Calculated properties

| compound | symmetry | system | experiment | method | remark | volume per atom [Å³ per atom] |
|---|---|---|---|---|---|---|
| MgCeNi$_2$P$_2$ | P$\bar{3}$m1 | - | - | DFT-PBEsol | - | 15.1 |
| La$_2$Rh$_3$Cd | R$\bar{3}$m | - | - | r2SCAN+D3(BJ)-ATM | - | 20.0 |
| LiAgSnN2 | P-4m2 | - | - | DFT (LDA) | - | 13.5 |
| Gd$_2$MoO$_2$ | I4/mmm | - | - | DFT-PBEsol | - | 19.0 |
| PdInF$_6$ | P$\bar{1}$ | uniaxially strained by -2.4% along [100] | - | DFT-PBEsol | - | 13.8 |
| Y3Pd2In3 | P-62m | -2.4% biaxial strain in the (0001) plane | - | DFT (r2SCAN) | - | 23.0 |
| Be2Pb2SSe3 | P3m1 | - | - | hybrid DFT (HSE06) | - | 25.0 |
| In$_3$BAs$_4$ | R$\bar{3}$m | pressurized to 6 GPa | - | PET-OMat-S (machine-learned potential) | - | 19.3 |
| GeBi$_6$Te$_{10}$ | R$\bar{3}$m | -1.2% biaxial strain parallel to (0001) | - | GFN1-xTB (tight binding) | - | 29.1 |
| Sr$_5$Bi$_2$OTe | P4/mmm | - | - | r2SCAN+rVV10 | - | 33.1 |
| Ba$_3$Sc$_4$O$_9$ | R$\bar{3}$ | - | - | DFT (r2SCAN) | - | 14.5 |
| Ti$_2$CoNiSi$_2$ | R3m | - | - | SevenNet-0 (machine-learned potential) | doubtful: it relaxed to a cell whose proportions differ from the given one's by over 8% | 14.6 |
| PtS$_2$F$_2$ | C2/m | pressurized to 1.5 GPa | - | optB88-vdW | - | 18.1 |
| MgMnMo$_2$O$_8$ | P2 | -0.5% biaxial strain parallel to (010) | - | DFT-PBEsol | - | 10.8 |
| C11b Cr$_2$Al | - | uniaxially strained by +0.5% along [001] | - | r2SCAN+rVV10 | - | 12.2 |
| Pb$_6$SSe$_4$Te | P3m1 | +2.4% biaxial strain parallel to (0001) | - | hybrid DFT (HSE06) | - | 30.4 |
| Sr4ZnSi3 | Pmm2 | - | - | DFT-PBEsol | - | 27.8 |
| Cs$_2$SiF$_6$ | Fm$\bar{3}$m | -1% biaxial strain parallel to (111) | unstrained Cs2SiF6 (Fm-3m): volume = 19.52 Å³/atom (diffraction) | BLYP | - | 20.6 |
| DyPtSb | I$\bar{4}$m2 | uniaxially strained by +2% along [001] | - | DFT-PBEsol | - | 23.5 |
| Y$_7$Ni$_2$TeSe | Imm2 | - | - | DFT-PBEsol | - | 24.5 |
| Hf3V4N7 | C2/m | - | - | hybrid DFT (HSE06) | - | 10.1 |
| monoclinic VPtSe2Te2 | Cm | magnetic configuration: parallel | - | r2SCAN+D3(BJ) | - | 23.3 |
| Sr$_6$TaO$_8$ | Fm$\bar{3}$m | - | - | DFT (LDA) | - | 16.3 |
| Ag$_7$In | Fm$\bar{3}$m | - | - | r2SCAN+rVV10 | - | 17.4 |
| Fr$_2$NiF$_6$ | Fm$\bar{3}$m | +1.5% biaxial strain parallel to (001) | - | PET-MAD-S 1.6 (machine-learned potential) | - | 20.1 |
| Li$_2$SnGeSe$_4$ | I$\bar{4}$2m | - | - | mBEEF | doubtful: it relaxed to a cell whose proportions differ from the given one's by over 8% | 23.9 |
| TiW | Cmmm | - | - | EAM (force field) | - | 16.8 |
| CrFe2Ni5 | I4/mmm | -1% biaxial strain in the (001) plane | - | SevenNet-0 (machine-learned potential) | - | 11.0 |
| Pb$_2$CdZnSe$_4$ | Pm | pressurized to 2 GPa | - | PET-MAD-S 1.6 (machine-learned potential) | - | 29.4 |
| BeZn$_4$Se$_5$ | I$\bar{4}$ | - | - | PBEsol+D3(BJ) | - | 20.5 |
| Ga$_8$Si$_3$GeO$_4$ | C2 | +1.5% biaxial strain parallel to (100) | - | PET-MAD-S 1.6 (machine-learned potential) | - | 16.9 |
| SrCaFeN2 | C2/m | -1.5% uniaxial strain along [100] | - | DFT (r2SCAN) | - | 17.6 |